{"compound": "tungsten disulfide", "space_group": "P63/mmc, hexagonal", "system": "(0001) in-plane biaxial strain of +0.5%", "method": "PBE+D3(BJ)", "unit-cell edge length a [Å]": 3.169, "lattice constant c [Å]": 12.11, "mass per unit volume [g/cm3]": 7.816, "average distance from each atom to its closest neighbor [Å]": 2.411, "shortest bond length from W to its first coordination sphere [Å]": 2.411, "longest W bond length in the first coordination shell [Å]": 2.411, "observed": "unstrained WS2 (2H, P63/mmc): a = 3.16 Å; unstrained WS2 (molybdenite, P63/mmc): density = 7.7325 g/cm³ (299 K, X-ray diffraction)"}
{"compound": "AlGaP2O8", "space_group": "C2, monoclinic", "method": "DFT-PBEsol", "unit-cell edge length a [Å]": 7.106, "unit-cell parameter b [Å]": 7.089, "lattice constant c [Å]": 6.995, "mass per unit volume [g/cm3]": 2.702, "average distance from each atom to its closest neighbor [Å]": 1.578, "angle β between the conventional lattice vectors a and c [°]": 90.58}
{"compound": "WTiO4", "space_group": "Cmmm", "method": "DFT-PBE", "unit-cell edge length a [Å]": 6.681, "unit-cell parameter b [Å]": 6.919, "lattice constant c [Å]": 2.873, "mass per unit volume [g/cm3]": 7.395, "average distance from each atom to its closest neighbor [Å]": 1.990}
{"compound": "Si2N2O", "space_group": "Cmc21", "system": "+2% biaxial strain in the (100) plane", "method": "DFT-PBEsol", "unit-cell edge length a [Å]": 8.848, "unit-cell parameter b [Å]": 5.631, "lattice constant c [Å]": 4.965, "mass per unit volume [g/cm3]": 2.690, "average distance from each atom to its closest neighbor [Å]": 1.676, "shortest bond length from O to its first coordination sphere [Å]": 1.631, "observed": "Si2N2O (Cmc21): a = 8.871, b = 5.491, c = 4.85 Å (diffraction, on the paper's own axes); unstrained Si2N2O (Cmc21): density = 2.8 g/cm³ (theoretical (fully dense) density)"}
{"compound": "IrCoGeSi", "space_group": "P21, monoclinic", "system": "(001) in-plane biaxial strain of -1.5%", "method": "DFT-PBE", "unit-cell edge length a [Å]": 4.637, "unit-cell parameter b [Å]": 4.588, "lattice constant c [Å]": 4.896, "mass per unit volume [g/cm3]": 11.22, "average distance from each atom to its closest neighbor [Å]": 2.378, "shortest bond length from Si to its first coordination sphere [Å]": 2.370}
{"compound": "FeNiBP", "space_group": "Pm", "method": "DFT-PBEsol", "unit-cell edge length a [Å]": 4.091, "unit-cell parameter b [Å]": 3.219, "lattice constant c [Å]": 5.742, "mass per unit volume [g/cm3]": 6.873, "average distance from each atom to its closest neighbor [Å]": 2.049, "angle β between the conventional lattice vectors a and c [°]": 92.70}
{"compound": "ordered Si0.25Ge1.75Mo", "space_group": "Pm, monoclinic", "method": "DFT-PBEsol", "unit-cell edge length a [Å]": 6.279, "unit-cell parameter b [Å]": 3.421, "lattice constant c [Å]": 8.512, "mass per unit volume [g/cm3]": 8.357, "average distance from each atom to its closest neighbor [Å]": 2.563, "angle β between the conventional lattice vectors a and c [°]": 90.08}
{"compound": "ordered Ge0.3Si0.7", "space_group": "Imm2, orthorhombic", "system": "(001) in-plane biaxial strain of +3%", "method": "DFT (r2SCAN)", "unit-cell edge length a [Å]": 4.013, "unit-cell parameter b [Å]": 20.04, "lattice constant c [Å]": 5.381, "mass per unit volume [g/cm3]": 3.182, "average distance from each atom to its closest neighbor [Å]": 2.395, "shortest bond length from Ge to its first coordination sphere [Å]": 2.426}
{"compound": "TiMoNb3Ru5", "space_group": "Pm, monoclinic", "system": "+3% uniaxial deformation along [100]", "method": "DFT-PBE", "unit-cell edge length a [Å]": 7.113, "unit-cell parameter b [Å]": 3.024, "lattice constant c [Å]": 7.325, "mass per unit volume [g/cm3]": 9.839, "average distance from each atom to its closest neighbor [Å]": 2.637, "shortest bond length from Mo to its first coordination sphere [Å]": 2.556}
{"compound": "high-temperature clinoenstatite (magnesium metasilicate)", "space_group": "C2/c, monoclinic", "system": "(001) in-plane biaxial strain of +1.5%", "method": "DFT-PBE", "unit-cell edge length a [Å]": 10.34, "unit-cell parameter b [Å]": 8.987, "lattice constant c [Å]": 5.358, "mass per unit volume [g/cm3]": 2.920, "average distance from each atom to its closest neighbor [Å]": 1.715, "shortest bond length from Si to its first coordination sphere [Å]": 1.612, "observed": "unstrained MgSiO3 (enstatite, orthorhombic, Pbca): density = 3.21 g/cm³"}
{"compound": "Ba2BiNbO6", "space_group": "P4/mmm", "method": "DFT-PBEsol", "unit-cell edge length a [Å]": 4.273, "lattice constant c [Å]": 8.533, "mass per unit volume [g/cm3]": 7.168, "average distance from each atom to its closest neighbor [Å]": 2.242}
{"compound": "Si2GeO6", "space_group": "C2, monoclinic", "method": "DFT (r2SCAN)", "unit-cell edge length a [Å]": 8.649, "unit-cell parameter b [Å]": 4.903, "lattice constant c [Å]": 5.495, "mass per unit volume [g/cm3]": 3.204, "average distance from each atom to its closest neighbor [Å]": 1.631, "angle β between the conventional lattice vectors a and c [°]": 90.57}
{"compound": "HfTi3O8", "space_group": "Cm", "system": "-1.5% biaxial strain in the (100) plane", "method": "DFT-PBE", "unit-cell edge length a [Å]": 12.66, "unit-cell parameter b [Å]": 3.769, "lattice constant c [Å]": 6.618, "mass per unit volume [g/cm3]": 4.924, "average distance from each atom to its closest neighbor [Å]": 1.874, "shortest bond length from Hf to its first coordination sphere [Å]": 1.941}
{"compound": "Pt", "space_group": "Fm-3m", "method": "DFT-PBE", "unit-cell edge length a [Å]": 3.968, "mass per unit volume [g/cm3]": 20.74, "average distance from each atom to its closest neighbor [Å]": 2.806, "observed": "a = 3.924 Å (291 K, X-ray diffraction), density = 21.45 g/cm³ (pure)"}
{"compound": "ordered CdSe0.4Te0.6", "space_group": "I-4m2, tetragonal", "system": "at 2 GPa", "method": "DFT-PBE", "unit-cell edge length a [Å]": 4.508, "lattice constant c [Å]": 31.54, "mass per unit volume [g/cm3]": 5.714, "average distance from each atom to its closest neighbor [Å]": 2.739, "shortest bond length from Cd to its first coordination sphere [Å]": 2.670, "longest Cd bond length in the first coordination shell [Å]": 2.808}
{"compound": "hafnium silicate", "space_group": "Cmmm, orthorhombic", "system": "-1.5% uniaxial deformation along [001]", "method": "DFT-PBE", "unit-cell edge length a [Å]": 6.419, "unit-cell parameter b [Å]": 6.572, "lattice constant c [Å]": 2.927, "mass per unit volume [g/cm3]": 7.278, "average distance from each atom to its closest neighbor [Å]": 1.860, "shortest bond length from Hf to its first coordination sphere [Å]": 2.038, "observed": "unstrained HfSiO4 (hafnon, I41/amd): density = 6.97 g/cm³ (calculated from X-ray cell, synthetic)"}
{"compound": "NbGe3", "space_group": "Pm-3n, cubic", "method": "DFT-PBE", "unit-cell edge length a [Å]": 5.177, "mass per unit volume [g/cm3]": 7.437, "average distance from each atom to its closest neighbor [Å]": 2.665}
{"compound": "19H-silicon carbide", "system": "+4.5% uniaxial deformation along [0001]", "method": "DFT-PBEsol", "unit-cell edge length a [Å]": 3.070, "lattice constant c [Å]": 50.03, "mass per unit volume [g/cm3]": 3.098, "average distance from each atom to its closest neighbor [Å]": 1.896, "shortest bond length from C to its first coordination sphere [Å]": 1.895, "longest C bond length in the first coordination shell [Å]": 1.963, "observed": "unstrained SiC (19H, P3m1): a = 3.08, c = 47.85 Å; unstrained SiC (alpha, wurtzite, P63mc): density = 3.21 g/cm³ (300 K)"}
{"compound": "Nb5Al2C3", "space_group": "R-3m, rhombohedral", "system": "(0001) in-plane biaxial strain of +0.75%", "method": "DFT-PBEsol", "unit-cell edge length a [Å]": 3.116, "lattice constant c [Å]": 49.09, "mass per unit volume [g/cm3]": 6.691, "average distance from each atom to its closest neighbor [Å]": 2.312, "shortest bond length from C to its first coordination sphere [Å]": 2.166, "longest C bond length in the first coordination shell [Å]": 2.227}
{"compound": "Mg2Zn5O7", "space_group": "Cm, monoclinic", "system": "(001) in-plane biaxial strain of +1.2%", "method": "DFT-PBEsol", "unit-cell edge length a [Å]": 14.13, "unit-cell parameter b [Å]": 3.277, "lattice constant c [Å]": 7.840, "mass per unit volume [g/cm3]": 4.818, "average distance from each atom to its closest neighbor [Å]": 1.978, "shortest bond length from O to its first coordination sphere [Å]": 1.972}
{"compound": "theta-Al2O3", "space_group": "C2/m", "system": "+0.8% uniaxial strain along [010]", "method": "DFT (LDA)", "unit-cell edge length a [Å]": 11.67, "unit-cell parameter b [Å]": 2.923, "lattice constant c [Å]": 5.600, "mass per unit volume [g/cm3]": 3.657, "average distance from each atom to its closest neighbor [Å]": 1.780, "shortest bond length from O to its first coordination sphere [Å]": 1.752, "observed": "Al2O3 (C2/m): a = 11.854, b = 2.904, c = 5.622 Å (neutron powder diffraction, on the paper's own axes); unstrained Al2O3 (θ, C2/m): density = 3600 kg/m³ (approximate value)"}
{"compound": "ZnBi2TiO6", "space_group": "P4mm, tetragonal", "method": "PBE+D3(BJ)", "unit-cell edge length a [Å]": 5.265, "lattice constant c [Å]": 4.893, "mass per unit volume [g/cm3]": 7.679, "average distance from each atom to its closest neighbor [Å]": 1.974}
{"compound": "In4SeS3", "space_group": "P3m1", "method": "r2SCAN+D3(BJ)", "unit-cell edge length a [Å]": 3.908, "lattice constant c [Å]": 16.48, "mass per unit volume [g/cm3]": 4.835, "average distance from each atom to its closest neighbor [Å]": 2.552}
{"compound": "B2TaNbO8", "space_group": "I-4m2", "system": "+1% uniaxial strain along [110]", "method": "DFT (LDA)", "unit-cell edge length a [Å]": 6.191, "lattice constant c [Å]": 5.448, "mass per unit volume [g/cm3]": 6.735, "average distance from each atom to its closest neighbor [Å]": 1.557, "shortest bond length from O to its first coordination sphere [Å]": 1.461, "longest O bond length in the first coordination shell [Å]": 1.463}